Simulation summary

r2SCAN meta-GGA run on AgAlCu2 (space group #160), at 1.5 GPa finished: calculated band gap = 0.00 eV
BLYP+D3 run on InAl2Sb3 (space group P3m1) finished: calculated band gap = 0.37 eV
SCAN run on FeZn13 (space group C2/m) finished: calculated band gap = 0.00 eV
revPBE run on MgNiTe2 (space group #115) finished: calculated band gap = 0.00 eV
GFN1-xTB (tight binding) run on ordered Ge0.3Si0.7 (space group #44), at 4 GPa finished: calculated band gap = 0.21 eV [experimental value: Ge0.3Si0.7 (alloy, amorphous): optical gap = 1.5 eV (film, hydrogenated amorphous alloy)]
HSE06@PBE run on wurtzite ZnSe (space group P63mc), +2% biaxial strain in the (0001) plane, other dimensions held finished: calculated band gap = 2.00 eV [experimental value: unstrained ZnSe (wurtzite, P63mc): band gap = 2.8 eV (300 K, direct)]
MS2 run on N3TiVZr (space group #156), +1.6% strain along the [1-100] axis, no transverse cell relaxation finished: calculated band gap = 0.00 eV
DFT (PBEsol) run on CrGeNb (space group #189), +1.5% [0001] uniaxial strain finished: calculated band gap = 0.00 eV
PBE0 run on GeN2OSi (space group #9), at 4 GPa finished: calculated band gap = 6.06 eV
HSEsol run on ordered PbS0.25Se0.5Te0.25 (space group #25), (001) biaxial strain, ε = -4.5% finished: calculated band gap = 1.02 eV
DFT (PBE) run on pyrite-type PdSe2, -0.8% [110] uniaxial strain finished: calculated band gap = 0.00 eV [experimental value: unstrained PdSe2 (layered pentagonal, Pbca): band gap = 0.5 eV (optical transmission and reflection)]
BLYP run on ordered HgS0.5Se0.5 (space group #156) finished: calculated band gap = 0.00 eV
DFT (PBE) run on mu-Fe7Nb6 (space group #166), (0001) biaxial strain, ε = +2% finished: calculated band gap = 0.00 eV
DFT-LDA run on InLaSeTe (space group #160) finished: calculated band gap = 0.57 eV
SCAN run on ordered CdSe0.5Te0.5 (space group #160) finished: calculated band gap = 0.55 eV
GW (G0W0@PBE) run on ordered Ge0.25Si0.75 (space group #6) finished: calculated band gap = 0.98 eV
PBE+D3(BJ) run on HfSnS4 (space group P3m1), +2% biaxial strain in the (0001) plane finished: calculated band gap = 0.99 eV
DFT (PBEsol) run on CuGa2O4 (space group #227), at the lattice parameters of MnGa2O4 finished: calculated band gap = 0.00 eV [experimental value: CuGa2O4 (amorphous): optical gap = 3.59 eV (film, as-deposited by RF sputtering, not crystallized, Tauc plot)]
mBJ run on InO3Sc (space group #8) finished: calculated band gap = 4.55 eV
SCAN run on B1 NdS finished: calculated band gap = 0.00 eV [experimental value: band gap = 0 eV (NaCl type, a metal, no gap)]
HSE06@PBE run on InGaSSe (space group P3m1), +1.5% biaxial strain in the (0001) plane finished: calculated band gap = 1.07 eV
DFT (PBEsol) run on Bi2O2Se (space group #139), (110) biaxial strain, ε = +1.2% finished: calculated band gap = 0.40 eV
PBE0@PBE run on MgZn2O3 (space group P63mc) finished: calculated band gap = 3.94 eV [experimental value: MgZn2O3 (alloy, P63mc): band gap = 3.99 eV (film, optical transmission)]
HSE06@PBE run on ordered GeS0.125Se0.875 (space group #6) finished: calculated band gap = 1.16 eV
HSE06+D3(BJ)-ATM run on ordered YSc0.5Al0.5N2 (space group #166) finished: calculated band gap = 1.28 eV
optB88-vdW run on BGa5N4Sb2 (space group #156) finished: calculated band gap = 0.00 eV
DFT-LDA run on Ba2O6RuTi (space group #123), at the lattice parameters of Sr2TiRuO6 finished: calculated band gap = 0.00 eV
GW (G0W0@PBE) run on ordered Sc0.5In0.25Ga0.25N (space group #65) finished: calculated band gap = 0.76 eV
DFT (PBE) run on F3Fe2O (space group #63), (001) biaxial strain, ε = +1% (remark: not the ground state) finished: calculated band gap = 0.00 eV
r²SCAN0 run on AlCdInO4 (space group #160) finished: calculated band gap = 3.60 eV
GW (G0W0@PBEsol) run on O4WZn (space group #13) finished: calculated band gap = 4.32 eV
GW (G0W0@PBEsol) run on C (space group #227), -2% [001] uniaxial strain finished: calculated band gap = 4.87 eV [experimental value: unstrained C (diamond, Fd-3m): band gap = 5.47 eV (300 K)]